First-principles data

When MgNiO₂ (R-3m, #166) is calculated with GGA-PBE, the largest single-site spin moment (m_max) is 1.559 μB.
When beta-magnesium pyrophosphate(110) (C2/m, #12) (5.0 Å film) is calculated with GGA-PBEsol, the average distance from each atom to its closest neighbor is 1.626 Å, the slab thickness between the outermost nuclei is 3.958 Å and the shortest interatomic distance d_min is 1.523 Å.
We ran PBEsol+D3 on the point defect Al_Cd in CdZn₂S₃ (P3m1, #156) (1 in 4) (remark: doubtful: it includes the strain energy of another functional's geometry) and found that its ΔE_sub is 0.09 eV.
When a neutral Cd vacancy (site 1 of 2) in PbCd2Zn3Se6 (Cm) (36-atom cell) is calculated with GGA-PBE, the mean radial displacement of the defect's first coordination shell (positive outward) is -0.224 Å and the maximum change in position of a host atom is 0.554 Å.
We ran PBE+D3(BJ) on In3TeSeS (Cm) (remark: doubtful) and found that its harmonic average of the effective mass of holes over crystal directions is 0.501 m₀.
We ran GGA-PBEsol on NbWGeSi3 (Amm2) and found that its unit-cell parameter a is 4.609 Å, its lattice constant b is 4.604 Å and its unit cell dimension c is 8.074 Å.
We ran GGA-PBE on B₃N₂P (Cm, #8) and found that its shortest interatomic distance d_min is 1.416 Å.
We ran GGA-PBEsol on NiSn(010) (Pnma, #62) (9.5 Å film) and found that its vacuum work function is 4.60 eV.
We ran GGA-PBE on the point defect Bi_Mo in a sheet of WMoTe₄ (1 in 6) and found that its unit-cell parameter a is 3.534 Å, its lattice constant b is 6.455 Å, its height difference Δz between the highest and lowest atoms is 4.207 Å, its mean distance between the dopant and its 8 nearest neighbours is 3.155 Å and its ΔA_atom/A_atom is 3.128 %.
When GaAlNP (P3m1) is calculated with GGA-PBEsol (remark: doubtful), the G_Hill is 54.66 GPa, the Hill Young's modulus EH is 140.6 GPa, the C11 is 169.9 GPa, the C12 is 75.39 GPa, the C13 is 60.50 GPa and the C33 is 267.8 GPa.
When antifluorite potassium telluride(111) (19.0 Å film) is calculated with r²SCAN, the valence band maximum below the vacuum level is 3.64 eV.
We ran GGA-PBE on the point defect Ge_B in calcite-type scandium borate (R-3c, #167) (1 in 6) (remark: doubtful) and found that its largest single-site spin moment (m_max) is 0.343 μB.
When a two-dimensional crystal of SnCuO₂ (P4mm, #99) (4 layers) is calculated with rVV10 (remark: doubtful), the vacuum work function is 5.43 eV.
We ran r2SCAN+rVV10 on MnP-type iron monophosphide (under +4.5% of biaxial strain in the (001) plane) and found that its N(E) within ~0.4 eV of EF is 0.193 states/eV per atom and its largest single-site spin moment (m_max) is 1.289 μB. When unstrained FeP (MnP type, Pnma) is measured, the ordered moment is 0.41 μB (for Fe, double-helix order).
When HfCoIrSi₂ (Cmme, #67) is calculated with GGA-PBEsol, the magnetic moment per atom is 0.04 μB per atom.
When a thin (110)-oriented layer of indium antimonide (InSb) (about 11 Å thick, with P for the outermost Sb) is calculated with r²SCAN, the CBM depth below vacuum is 4.31 eV.
We ran GGA-PBE on the point defect Cl_B in ZrTaB₂ (R-3m, #166) (12.5% Cl) and found that its N(E) within ~0.4 eV of EF is 0.318 states/eV per atom.
We ran r²SCAN on Sn₄As₃(10-11) (R-3m, #166) (7.0 Å film) and found that its calculated energy gap is 0.00 eV. Experiment gives bulk Sn4As3 (laitakarite type, R-3m) a band gap of 0 eV (a metal, no gap).
When zinc blende cadmium telluride(110) (F-43m, #216) (11.7 Å film) is calculated with vdW-DF-C09, the surface energy σ is 0.41 J/m².
When the point defect S_N (next to 4 Mo and 2 W) in WMoN₂ (Pmm2, #25) (25% S) is calculated with AM05, the N(E) within ~0.4 eV of EF is 0.537 states/eV per atom.
We ran GGA-PBEsol on NaLi₂Sb (P6₃mc, #186) and found that its formation energy per atom is -0.54 eV/atom.
We ran GGA-PBE on the point defect Ga_Si in CaAl₂Si₂ (P-3m1, #164) (8.33% Ga) and found that its N(E) within ~0.4 eV of EF is 0.169 states/eV per atom.
When PbSnTe₂(11-20) (R-3m, #166) (4.5 Å film) is calculated with GGA-PBEsol, the valence band maximum below the vacuum level is 4.54 eV.
We ran r²SCAN on SrAgAs (P6₃/mmc, #194) and found that its unit-cell parameter a is 4.537 Å and its unit cell dimension c is 8.387 Å. Measurements on it find a = 4.528, c = 8.294 Å (powder XRD).